First-principles data

## HfZrVN3 (P-3m1, No. 164), point defect Ti_Zr, 16.7% Ti-doped
DFT (PBE) results
remark: doubtful: the cells may differ in a second way, such as a distortion that only some of them made, so their differences needn't come from the stated change
a: 3.153 Å
unit-cell parameter c: 15.04 Å
mean dopant-site bond length (CN = 6): 2.245 Å
ΔV_atom/V_atom: -0.869 %

## Ga2TeSe (P3m1, No. 156)
PBE+D3(BJ) results
a: 3.937 Å
unit-cell parameter c: 16.16 Å

## alpha-HgS, point defect Al_Hg, 8.33% Al-doped
r2SCAN+D3(BJ) results
a: 4.125 Å
unit-cell parameter c: 9.582 Å
mean dopant-site bond length (CN = 2): 2.248 Å

## AuCu4Al5 (Cm, No. 8)
r2SCAN meta-GGA results
a: 12.16 Å
lattice parameter b: 4.113 Å
unit-cell parameter c: 7.048 Å
ρ: 6.748 g/cm3
average distance from each atom to its closest neighbor: 2.464 Å
β (conventional cell): 125.1 deg

## Cd4SeTe3 (Pmm2), Sb substituting for Se, 1 in 4
r2SCAN meta-GGA results
a: 4.585 Å
lattice parameter b: 9.154 Å
unit-cell parameter c: 6.461 Å
mean dopant-site bond length (CN = 4): 2.763 Å
ΔV_atom/V_atom: 0.990 %

## TaMo4 (I4/m, No. 87), point defect Hf_Ta, site fraction 1/5
DFT-LDA results
a: 7.036 Å
unit-cell parameter c: 3.146 Å
mean dopant-site bond length (CN = 8): 2.763 Å
ΔV_atom/V_atom: 0.468 %

## TiN (I4/mmm, No. 139), point defect S_N, -0.75% biaxial strain in the (001) plane, 1/16 doping
DFT (PBEsol) results
a: 2.951 Å
unit-cell parameter c: 4.291 Å
mean dopant-site bond length (CN = 6): 2.280 Å
ΔV_atom/V_atom: 1.726 %

## In2Ga2AlAs5 (R3m, No. 160), point defect Cd_Ga (site 2 of 2), site fraction 1/8
DFT (PBE) results
a: 4.189 Å
unit-cell parameter c: 51.67 Å
mean dopant-site bond length (CN = 4): 2.640 Å
ΔV_atom/V_atom: 0.715 %

## rhombohedral Th2Co17
r2SCAN meta-GGA results
a: 8.339 Å
unit-cell parameter c: 12.19 Å

## In2AlN3 (P3m1, No. 156)
r2SCAN meta-GGA results
a: 3.381 Å
unit-cell parameter c: 8.388 Å

## Sn5S2Se3 (C2/m, No. 12), point defect As_S, site fraction 1/6
DFT (PBE) results
a: 7.325 Å
lattice parameter b: 4.197 Å
unit-cell parameter c: 17.46 Å
mean dopant-site bond length (CN = 6): 2.909 Å
ΔV_atom/V_atom: -0.247 %

## InPS4 (I-4, No. 82)
DFT-LDA results
a: 5.515 Å
unit-cell parameter c: 8.909 Å
experiment: a = 5.623, c = 9.058 Å (diffraction)

## Ca2CuO3 (Immm, No. 71)
DFT (PBEsol) results
a: 3.228 Å
lattice parameter b: 3.780 Å
unit-cell parameter c: 12.01 Å
ρ: 4.346 g/cm3
average distance from each atom to its closest neighbor: 2.034 Å
min. internuclear distance: 1.890 Å
experiment: a = 3.259, b = 3.779, c = 12.239 Å (diffraction, on the paper's own axes), density 4.28 g/cm³ (single crystal, directly measured density)

## BiSbTe3 (R-3m, No. 166), point defect P_Te (next to 3 Sb), 5.56% P-doped
PBE+D3(BJ) results
a: 4.289 Å
unit-cell parameter c: 59.98 Å
mean dopant-site bond length (CN = 3): 2.661 Å
ΔV_atom/V_atom: -2.041 %

## MoSTe (P3m1, No. 156)
PBE+D3(BJ) results
a: 3.320 Å
unit-cell parameter c: 25.72 Å

## A15 Cr3Si, point defect Al_Si, site fraction 1/8
DFT (PBEsol) results
a: 4.475 Å
mean dopant-site bond length (CN = 12): 2.527 Å
ΔV_atom/V_atom: 0.642 %

## HfCoNiSi2 (C2/m, No. 12)
DFT (PBEsol) results
a: 10.30 Å
lattice parameter b: 3.690 Å
unit-cell parameter c: 7.381 Å

## SnSSe, sheet
DFT (PBEsol) results
a: 3.725 Å
thickness between the outermost atoms: 3.062 Å

## PbFCl-type BaFI
DFT (PBEsol) results
a: 4.613 Å
unit-cell parameter c: 7.897 Å
ρ: 5.598 g/cm3
average distance from each atom to its closest neighbor: 2.969 Å
min. internuclear distance: 2.675 Å
experiment: a = 4.66, c = 7.95 Å (E0_1 type); BaFI (P4/nmm): density 5.45 g/cm³ (Eu-doped)

## PtTe2 (C2/m, No. 12)
PBE+D3(BJ) results
a: 7.016 Å
lattice parameter b: 4.051 Å
unit-cell parameter c: 5.087 Å
ρ: 10.34 g/cm3
average distance from each atom to its closest neighbor: 2.705 Å
average bond length from Pt to its 6 closest atoms: 2.705 Å
experiment: PtTe2 (moncheite, P-3m1): density 10.16 g/cm³

## In3GaTe4 (Pm, No. 6)
r2SCAN+D3(BJ) results
a: 7.375 Å
lattice parameter b: 4.254 Å
unit-cell parameter c: 9.129 Å
ρ: 5.566 g/cm3
average distance from each atom to its closest neighbor: 2.726 Å
β (conventional cell): 105.6 deg

## InAs (I-4m2, No. 119), point defect S_As, 6.25% S doping, -1% biaxial strain in the (001) plane
DFT (PBE) results
a: 4.322 Å
unit-cell parameter c: 6.295 Å
mean dopant-site bond length (CN = 4): 2.692 Å
ΔV_atom/V_atom: 0.355 %

## ZnAlGaSe4 (I-4, No. 82), point defect In_Ga, site fraction 1/5
r2SCAN meta-GGA results
a: 5.570 Å
unit-cell parameter c: 11.05 Å
mean dopant-site bond length (CN = 4): 2.588 Å
ΔV_atom/V_atom: 1.105 %

## PtBi2 (I4/mmm, No. 139)
DFT (PBEsol) results
a: 3.392 Å
unit-cell parameter c: 12.66 Å

## GaSe, sheet, under -0.8% of biaxial strain in its plane
DFT (PBEsol) results
a: 3.722 Å
thickness between the outermost atoms: 4.837 Å

## L12 Ni3Fe (Pm-3m), Co substituting for Ni, 1 in 24
DFT (PBE) results
a: 3.540 Å
mean dopant-site bond length (CN = 12): 2.500 Å
ΔV_atom/V_atom: -0.077 %

## CuAu-ordered GaAlN2 (P-4m2, No. 115)
DFT (PBE) results
a: 3.168 Å
unit-cell parameter c: 4.463 Å
ρ: 4.625 g/cm3
average distance from each atom to its closest neighbor: 1.923 Å
average bond length from N to its 4 closest atoms: 1.938 Å

## TiMo (C2/m)
DFT-LDA results
a: 9.925 Å
lattice parameter b: 3.094 Å
unit-cell parameter c: 6.331 Å
ρ: 7.879 g/cm3
average distance from each atom to its closest neighbor: 2.634 Å
β (conventional cell): 110.7 deg

## Ga2PAs (Pmn21)
r2SCAN meta-GGA results
a: 3.929 Å
lattice parameter b: 7.861 Å
unit-cell parameter c: 5.556 Å

## InGaSe2 (P63mc, No. 186), point defect Hg_Ga, -1.5% biaxial strain in the (0001) plane, 1/8 doping
PBE+D3(BJ) results
a: 3.831 Å
unit-cell parameter c: 16.40 Å
mean dopant-site bond length (CN = 4): 2.683 Å
ΔV_atom/V_atom: -1.273 %

## CdZnSSe (P3m1, No. 156)
DFT (PBE) results
a: 4.094 Å
unit-cell parameter c: 20.41 Å

## AgSiF6 (P-1, No. 2)
PBE+D3(BJ) results
a: 4.870 Å
lattice parameter b: 5.054 Å
unit-cell parameter c: 5.269 Å
ρ: 4.149 g/cm3
average distance from each atom to its closest neighbor: 1.765 Å
mean interlayer distance: 3.899 Å